PBEsol gives Co4N (Pm-3m) (+1.12% shear strain between [001] and [110]) an electronic DOS in a window of about ±0.2 eV centered on the Fermi energy of 1.374 states/eV per atom, a near-EF spin polarization of -80.74 % and a largest single-site spin moment (m_max) of 1.926 μ_B. When Co4N (Pm-3m) is measured, the ordered moment is 1.48 μB (film, for Co, 300 K, XMCD).

WC gives A-type gadolinium sesquioxide a largest single-site spin moment (m_max) of 6.903 μ_B.